Computed values

At the PET-OMat-S (machine-learned potential) level, a neutral vacant Cd site in Cd2TeSe in P-4m2 (supercell size: 32 atoms, reference: pure elements) shows a formation energy of 2.5 eV. At the PBEsol level, the Mg2SnSiN4(100) surface in I-4 (slab thickness = 7.1 Å) shows a work function φ of 5.4 eV. At the PBE level, Al substituting for Sn in wurtzite SnC in P63mc (under -0.75% of biaxial strain in the (0001) plane, 1 in 18) shows a calculated widest DOS gap near the Fermi level EF of 0.940 eV and a calculated energy separation between the highest filled and lowest empty states of 0.000 eV. According to PBEsol, the titanium monosilicide(100) surface in Cmmm (slab thickness = 7.2 Å) has an average nearest-neighbor distance of 2.614 Å, a distance between the top and bottom atomic planes of the slab of 5.465 Å and a minimum atomic pair distance r_min of 2.582 Å. At the PBE level, Cu2SnMoS6 in R3 shows an electronic DOS in a window of about ±0.4 eV centered on the Fermi energy of 0.396 states/eV per atom. According to HSEsol, the beta-cristobalite silicon dioxide(110) surface in I-42d (slab thickness = 7.1 Å) has a calculated VBM–CBM gap of 5.3 eV. As measured, bulk SiO2 (phase not stated) has a band gap of 9.0 eV (indirect). At the r²SCAN level, the zinc-blende ZnS(110) surface (slab thickness = 9.6 Å) shows an ionization energy of 6.3 eV. As measured, it has an ionisation energy of 7.5 eV ((110) face, photoemission). According to PBEsol, LiBaGaP2 in I-4m2 has an enthalpy of formation of -0.8 eV per atom. According to WC, the (110) surface of β-tin Si in I41/amd (16.9 Å film) has an electronic DOS in a window of about ±0.2 eV centered on the Fermi energy of 0.438 states/eV per atom. At the PBEsol level, Cd4HgTe5 in Imm2 shows an enthalpy of formation of -0.3 eV per atom. At the PBEsol level, Zn substituting for Ga (site 1 of 2) in AlInGa2S6 in R3 (1 in 6) shows a substitution energy of 1.1 eV. At the r²SCAN level, the chalcopyrite copper gallium selenide(110) surface (slab thickness = 7.8 Å) shows an ionization energy of 5.2 eV. At the HSE06 level, PbCl2-type ytterbium dihydride (remark: 4f levels left out) shows a calculated VBM–CBM gap of 3.8 eV. At the HSEsol level, HfTiO4 in C2 shows a calculated lowest direct band-gap energy E_dir of 4.308 eV. According to PBE, the palladium(001) surface (slab thickness = 5.9 Å) has a specific surface energy of 1.5 J/m2. In the lab, Pd (fcc, Fm-3m) shows a mean surface energy of 2.1 J/m². According to r²SCAN+D3(BJ), the (11-20) surface of wurtzite ZnTe in P63mc (8.5 Å film) (remark: doubtful: it includes the strain energy of another functional's geometry) has a specific surface energy of 0.4 J/m2. Experiment gives ZnTe (F-43m) a surface energy of 0.56 J/m² ((110) face, fracture energy, fracture experiments). At the PET-OMat-S+D3(BJ) (machine-learned potential) level, a neutral Li interstitial in gamma-GaSe in R3m (28-atom cell, Ga-rich) shows a formation energy of -1.1 eV. At the PBE level, the (010) surface of TaNbAsP in Imm2 (5.2 Å film) shows an electronic DOS in a window of about ±0.2 eV centered on the Fermi energy of 0.983 states/eV per atom. According to PBEsol, the magnesia(110) surface (slab thickness = 13.4 Å) has an average nearest-neighbor distance of 2.059 Å, a distance between the top and bottom atomic planes of the slab of 11.83 Å and a minimum atomic pair distance r_min of 2.006 Å. At the vdW-DF-cx level, In2Ga2P3As in Amm2 shows an enthalpy of mixing ΔH_mix from the Amm2 end members In4P3As and Ga4P3As of 21.95 meV atom⁻¹. At the r²SCAN level, a Sb atom occupying a Ti lattice site in HfZr2TiO8 in I-4 (site fraction 1/4) shows a substitution energy of 7.0 eV. At the PBEsol level, Mg3HgZn4S8 in R3m shows an effective mass of electrons of 0.17 m_0. According to r²SCAN+D3(BJ), a sheet of Ga2TeSe in P-3m1 (1-layer-thick film) (remark: doubtful) has an electron affinity χ of 4.0 eV. According to r²SCAN, Si3Ge3N8 in Pm has a highest Γ-point phonon frequency of the simulation cell of 1020 cm-1.